Calculated properties

[r2SCAN] Sc4FeIn (C2/c): atomic volume = 22.3 Å3/atom
[r2SCAN] BaSrCd2F8 (I-4): atomic volume = 15.8 Å3/atom
[r2SCAN] Ta3WMo4 (P4/mmm): atomic volume = 16.4 Å3/atom
[r2SCAN] Li2HfZrO2N2 (P4/mmm): atomic volume = 10.4 Å3/atom
[r2SCAN] Tl2Cr3Se6 (C2/m): atomic volume = 24.4 Å3/atom
[r2SCAN] Ca2Pd6GeB (R-3m): atomic volume = 17.6 Å3/atom
[r2SCAN] V5Mn (C2/m): atomic volume = 12.8 Å3/atom
[r2SCAN] ScNbSi2O8 (I-4m2): atomic volume = 10.4 Å3/atom
[r2SCAN] Bi3O2(AsO4)2 (P-1): atomic volume = 14.0 Å3/atom [expt.: volume 14.34 Å³/atom (diffraction)]
[r2SCAN] Ti4VN4 (I4/m): atomic volume = 10.3 Å3/atom
[r2SCAN+rVV10] K2Mg2BiSb (P4mm): atomic volume = 32.2 Å3/atom
[r2SCAN] Nb2Cr3Ir (P63/mmc): atomic volume = 14.6 Å3/atom
[r2SCAN+rVV10] RbKCl2 (R-3m): atomic volume = 32.6 Å3/atom
[r2SCAN] Sc5In2 (R-3m): atomic volume = 23.2 Å3/atom
[r2SCAN] Ni2Ru2Ir (P21/m): atomic volume = 12.5 Å3/atom
[r2SCAN] La2IrPt3As4 (P-4m2): atomic volume = 19.6 Å3/atom
[r2SCAN+rVV10] C4H4AgF4N2NbO (Cmce): atomic volume = 11.8 Å3/atom [expt.: volume 12.34 Å³/atom (296 K, diffraction)]
[r2SCAN+rVV10] Na2Tb2ZrSe6 (C2/m): atomic volume = 26.3 Å3/atom
[r2SCAN] BiBO3 (bismuth orthoborate) (R3m): atomic volume = 12.4 Å3/atom [expt.: BiBO3 (P21/c): volume 13.07 Å³/atom (diffraction)]
[r2SCAN] Y2MgPtO6 (R3): atomic volume = 11.9 Å3/atom
[r2SCAN] Sc7In3N2 (Cmmm): atomic volume = 18.6 Å3/atom
[r2SCAN] CsRb2AcF6 (C2/m): atomic volume = 25.3 Å3/atom
[r2SCAN] Heusler LiNi2Sn: atomic volume = 13.1 Å3/atom [expt.: volume 13.25 Å³/atom (diffraction)]
[r2SCAN] TlGa(SeO4)2 (C2/m): atomic volume = 15.2 Å3/atom